Computed values

Q: What does PBE give for Hf2Zr2WC5 (space group R-3m, No. 166) (+1% (0001) biaxial strain)?
A: The density of states within about 0.2 eV of the Fermi energy is 0.230 states/eV per atom.

Task: estimate the PBE result for LaLuAl2O6 (space group R3).
Answer: volume 10.8 Å3/atom

Q: What does vdW-DF give for a 2D slab of IrO2 (strained +0.5% along both in-plane axes) (remark: without LO-TO splitting)?
A: The ω_max(Γ) is 498 cm⁻¹.

Task: estimate the PBE result for CrMoN2 (space group Pmm2).
Answer: volume 9.2 Å3/atom

Q: What does rSCAN give for BaBi3 (space group Pm-3m, No. 221) (remark: doubtful: it includes the strain energy of another functional's geometry)?
A: The enthalpy of formation is -0.48 eV atom⁻¹.

Q: What does PBEsol give for LaYAl2O6 (space group R32, No. 155) (uniaxial ε_[11-20] = +3.6%, ε⊥ = 0) (remark: doubtful: two programs disagree under PBEsol)?
A: The conduction-band effective mass is 1.25 m0.

Q: What does PBE give for Cs3Sb (space group Fm-3m, No. 225) (under 2 GPa)?
A: The double refraction (ne − no) is 0.000.

Task: estimate the PBE result for Li2TaNbO6 (space group R3) (+2.4% biaxial strain in the (0001) plane).
Answer: volume 11.2 Å3/atom

Task: estimate the WC result for LiIn3 (space group Pm-3m, No. 221) (at the lattice parameters of YIn3) (remark: doubtful).
Answer: density of states within about 0.2 eV of the Fermi energy 0.484 states/eV per atom and Fermi-surface average of vF 10.09 10⁵ m/s

When Sb (Pm-3m) at ambient pressure is measured, the volume is 31.55 Å³/atom (diffraction).
Task: estimate the PBE result for Sb (space group Pm-3m) (at 3 GPa).
Answer: volume 28.4 Å3/atom

Task: estimate the PBEsol result for RuTiS4 (space group Cmmm, No. 65) (under 2.5 GPa).
Answer: density of states within about 0.2 eV of the Fermi energy 0.605 states/eV per atom

Task: estimate the HSE06 result for In2PAs (space group P3m1, No. 156).
Answer: calculated minimum vertical band gap 0.430 eV

In the lab, Nb (cubic, Im-3m) shows a density of 8.57 g/cm³ (298 K).
Task: estimate the PBEsol result for Nb (space group Fm-3m) (remark: doubtful).
Answer: crystal density 8.528 g/cm3

Experimentally, Mg3P2 (Ia-3) has a band gap of 1.6 eV (approximate value).
Task: estimate the PBE+D3(BJ) result for Mg3P2 (space group Pn-3m, No. 224).
Answer: calculated energy gap 1.10 eV

Q: What does PW91 give for pyrophanite (MnTiO3) (space group R-3) (+2% uniaxial strain along [0001])?
A: The magnetic moment is 0.00 Bohr magnetons per atom.

Task: estimate the PBE result for VTaC2 (space group P-6m2, No. 187).
Answer: volume 10.2 Å3/atom

Q: What does PBE+D3(BJ) give for WReS2Te2 (space group P-6m2, No. 187)?
A: The volume is 19.9 Å3/atom.

Q: What does r²SCAN give for Fe3ScC (space group Pm-3m, No. 221) (at the lattice parameters of Fe3AlC)?
A: The density of states within about 0.2 eV of the Fermi energy is 0.817 states/eV per atom, the spin polarization near the Fermi level is -12.46 % and the largest local spin magnetic moment μ_spin is 2.086 μ_B.

Experiment gives unstrained HfSiO4 (amorphous) a band gap of 6.0 eV.
Q: What does HSEsol give for HfSiO4 (space group Cmmm, No. 65) (at the lattice parameters of GeSiO4)?
A: The calculated energy gap is 3.52 eV.

Task: estimate the vdW-DF-cx result for TiAg (space group Pm-3m, No. 221).
Answer: magnetic moment 0.48 Bohr magnetons per atom

Q: What does SevenNet-0+D3(BJ) (machine-learned potential) give for InGaSSe (space group P-6m2, No. 187) (uniaxially strained by -3% along [0001])?
A: The lowest optical-branch frequency at the BZ center (negative for an imaginary mode) is 22.37 cm⁻¹.

Q: What does PBE give for LaTaO4 (space group P-4m2, No. 115)?
A: The calculated minimum vertical band gap is 2.577 eV.

Task: estimate the r²SCAN result for Ti2N2O (space group Cmc21, No. 36) (-2% (100) biaxial strain) (remark: doubtful).
Answer: hole effective mass (harmonic mean over directions) 2.188 m0

Task: estimate the MACE-MPA-0 (machine-learned potential) result for Pd4GeSi (space group P-6).
Answer: enthalpy of formation -0.62 eV atom⁻¹